Computed values

Calculations on Hg₂BeTe₃ in Imm2 with PET-OMat-S (machine-learned potential) yield a mean atomic volume of 31.4 Å³/atom.
With PET-OMAD-S (machine-learned potential), we obtain for ScSnInC₂ in P4̄m2 a mean atomic volume of 20.2 Å³/atom.
Calculations on GeSi₂C₂ in R3m (pressure: 1 GPa) with DFT-LDA yield a mean atomic volume of 12.0 Å³/atom.
Calculations on Ta₂Si₄C₅ in R3̄m (pressure: 1.5 GPa) with rVV10 yield a mean atomic volume of 11.5 Å³/atom.
With DFT (PBEsol), we obtain for Ba₂SrSn₃O₉ in P4/mmm ((001) biaxial strain, ε = +1.5%) a mean atomic volume of 14.1 Å³/atom.
With GFN1-xTB (tight binding), we obtain for SnSi₂Ge₃ in P3m1 (pressure: 1 GPa) a mean atomic volume of 24.3 Å³/atom.
Experiment gives PdTe2 (P-3m1) a volume of 23.90 Å³/atom (113 K, diffraction). Calculations on PdTe₂ in Pa3̄ with SevenNet-0 (machine-learned potential) yield a mean atomic volume of 25.0 Å³/atom.
With MACE-MPA-0 (machine-learned potential), we obtain for TiGeSi₂O₈ in Immm ((100) biaxial strain, ε = -2%) a mean atomic volume of 8.8 Å³/atom.